r2SCAN gives Sc₃Ge₂ (scandium germanide) (space group R-3, no. 148) an a-axis lattice constant of 8.046 Å and a unit-cell parameter c of 16.79 Å. r2SCAN gives Nb substituting for Ti (site 2 of 2) in Ti2MoAl5 (space group P4/mmm) (1 in 8) an a-axis lattice constant of 3.874 Å, a unit-cell parameter c of 8.243 Å, a mean distance between the dopant and its 12 nearest neighbours of 2.810 Å and a relative change in mean atomic volume of 0.279 %. r2SCAN gives AgZn₂GaO₄ (silver zinc gallium oxide) (space group I222, no. 23) an a-axis lattice constant of 4.848 Å, a cell length b of 4.846 Å, a unit-cell parameter c of 8.621 Å, a theoretical density of 6.106 g/cm^3, an average nearest-neighbor distance ⟨dNN⟩ of 1.947 Å and an average distance from Ga to its 4 nearest neighbors of 1.855 Å. HSE06 predicts that α-SnS (space group Pnma) has an a-axis lattice constant of 11.38 Å, a cell length b of 3.962 Å and a unit-cell parameter c of 4.495 Å. In experiments on it, a = 3.98, b = 4.33, c = 11.18 Å (orthorhombic layered, on the paper's own axes). r2SCAN predicts that InPb2I5 (space group Fmmm) has an a-axis lattice constant of 12.68 Å, a cell length b of 12.68 Å and a unit-cell parameter c of 15.43 Å. r2SCAN predicts that Cs substituting for Ra in RaSrHfSnO6 (space group F-43m) (1 in 4) has an a-axis lattice constant of 8.292 Å, a mean distance between the dopant and its 12 nearest neighbours of 2.994 Å and a relative change in mean atomic volume of 0.350 %. r2SCAN predicts that a Ga_Au center in intermetallic ScCo₄Au (space group F-43m, no. 216) (1 of 4 replaced) has an a-axis lattice constant of 6.818 Å, a mean distance between the dopant and its 16 nearest neighbours of 2.843 Å and a relative change in mean atomic volume of -0.841 %. r2SCAN predicts that intermetallic Sr₃Ca₄ (space group I4/mmm, no. 139) has an a-axis lattice constant of 4.659 Å, a unit-cell parameter c of 31.37 Å, a theoretical density of 2.064 g/cm^3, an average nearest-neighbor distance ⟨dNN⟩ of 3.917 Å and a min. internuclear distance of 3.848 Å. r2SCAN predicts that intermetallic Ti₂VPd (space group Ama2, no. 40) has an a-axis lattice constant of 4.976 Å, a cell length b of 6.984 Å, a unit-cell parameter c of 6.967 Å, a theoretical density of 6.943 g/cm^3, an average nearest-neighbor distance ⟨dNN⟩ of 2.532 Å and an average distance from Pd to its 12 nearest neighbors of 2.765 Å. r2SCAN predicts that In substituting for Zn (site 4 of 5) in CdZn5Te6 (space group P3m1) (1 in 15) has an a-axis lattice constant of 4.412 Å, a unit-cell parameter c of 21.58 Å, a mean distance between the dopant and its 4 nearest neighbours of 2.905 Å and a relative change in mean atomic volume of 2.320 %. r2SCAN gives Ba₂AuCuAs₂ (barium gold copper arsenide) (space group P-6m2, no. 187) an a-axis lattice constant of 4.474 Å, a unit-cell parameter c of 9.168 Å, a theoretical density of 7.157 g/cm^3, an average nearest-neighbor distance ⟨dNN⟩ of 2.868 Å and a min. internuclear distance of 2.583 Å. PBEsol gives InAlPSb (space group P2₁/m, no. 11) an a-axis lattice constant of 3.669 Å, a cell length b of 4.956 Å and a unit-cell parameter c of 9.741 Å. r2SCAN gives Pb substituting for Al (next to 4 Al, 2 Mo and 6 Ti) in Ti4MoAl3 (space group Cm) (1 in 15) an a-axis lattice constant of 9.992 Å, a cell length b of 9.241 Å, a unit-cell parameter c of 2.834 Å, a mean distance between the dopant and its 12 nearest neighbours of 2.916 Å and a relative change in mean atomic volume of 1.428 %. r2SCAN predicts that As substituting for Si (5-fold site) in CaZn4Si3 (space group P4/mmm) (16.7% As) has an a-axis lattice constant of 4.318 Å, a unit-cell parameter c of 7.631 Å, a mean distance between the dopant and its 5 nearest neighbours of 2.574 Å and a relative change in mean atomic volume of 2.098 %. r2SCAN predicts that a Nb_Sc center (next to 4 In and 8 Sc) in intermetallic Sc₆InGa (space group P4/mmm, no. 123) (1 of 24 replaced) has an a-axis lattice constant of 4.446 Å, a unit-cell parameter c of 8.815 Å, a mean distance between the dopant and its 12 nearest neighbours of 3.110 Å and a relative change in mean atomic volume of -1.274 %. r2SCAN predicts that a Zn_Fe center in FeRh₄Si₂ (iron rhodium silicide) (space group R-3m, no. 166) (1 of 4 replaced) has an a-axis lattice constant of 4.062 Å, a unit-cell parameter c of 20.00 Å, a mean distance between the dopant and its 8 nearest neighbours of 2.509 Å and a relative change in mean atomic volume of -0.164 %.